Calculated properties

monoclinic GeS$_4$Sr$_3$ in Cm / r2SCAN+rVV10 / average electron effective mass 0.38 m0
ScTiN2 in P4/nmm / DFT-r2SCAN / magnetization M 0.00 μB per atom
LiZnPS4 in I-4 / DFT-HSE06 / calculated band gap E$_g$ 3.85 eV [observed: optical gap 3.38 eV (at an unstated temperature)]
cubic Nb$_6$PdRu in Pm-3, wavelength: 633, thickness: 10 / r2SCAN, from the optical spectrum / free-carrier plasma energy 3.74 eV
TiIrSn4 in P4/nbm, wavelength: 633, thickness: 10 / DFT-PBEsol / smallest eigenvalue of the plasma frequency tensor 2.76 eV / intermediate-to-maximum principal plasma frequency ratio 1 / reflectance at 633 nm 52 % / plasmonic FOM (−Re ε/Im ε) at 633 nm 0.00 / lightness in CIE L*a*b* colour space 79 / CIELAB a* -2
BiNbO4 in I41/a / DFT-r2SCAN / electron density-of-states effective mass 5.06 m0 / minimum directional electron effective mass 0.84 m0 / m*$_e$ along the heaviest axis 10.41 m0 / energy separation to the next conduction band at the CBM 0.51 eV / valence-band DOS effective mass 4.63 m0 / hole effective mass in the lightest direction 1.11 m0
tetragonal GeKPd in P4/nmm / DFT-r2SCAN / atomic volume 25.4 Å³/atom
alpha-GeTe in R3m / r2SCAN+rVV10 / electron density-of-states effective mass 0.64 m0 / minimum directional electron effective mass 0.09 m0 / m*$_e$ along the heaviest axis 0.33 m0 / energy separation to the next conduction band at the CBM 0.30 eV / valence-band DOS effective mass 0.87 m0 / hole effective mass in the lightest direction 0.16 m0 [observed: hole mass 0.3 m_e (2e+20 carriers per cm³, density-of-states)]
Mn2SnS4 in Cmmm / DFT-r2SCAN / maximum on-site magnetic moment 4.33 μB / J$_s$ 0.00 T / energy of the lowest non-ferromagnetic order relative to the ferromagnetic state -94 meV per magnetic atom
hexagonal NaPd$_2$S$_3$ in P6$_3$mc / r2SCAN+rVV10 (remark: without LO-TO splitting) / maximum zone-center phonon frequency (no LO-TO splitting) 338 cm^-1
chalcopyrite cadmium tin phosphide / DFT (LDA) / atomic volume 24.4 Å³/atom
cubic ordered LiIn$_{0.5}$Ga$_{0.5}$ in F-43m / DFT-r2SCAN / width of the spectral range with hyperbolic behavior 0.00 eV / metric chroma (C*) 4 / lightness in CIE L*a*b* colour space 81 / CIELAB a* -1 / yellowness (b*) -4 / smallest eigenvalue of the plasma frequency tensor 2.73 eV
tetragonal AlCr$_2$Nb in P4$_2$/mmc, wavelength: 633, thickness: 10 / PBEsol, for the best-conducting or the mean polarisation / first plasmon energy E$_p$ (best-conducting or mean polarisation) 20.13 eV
rhombohedral GeH$_2$NaO in R-3m / r2SCAN+rVV10 / average electron effective mass 0.11 m0
WMoSe4 in P-6m2 / r2SCAN+D4, averaged at 300 K / average hole effective mass 0.99 m0
orthorhombic CaZrO3 in Pnma / DFT-r2SCAN / magnetization M 0.00 μB per atom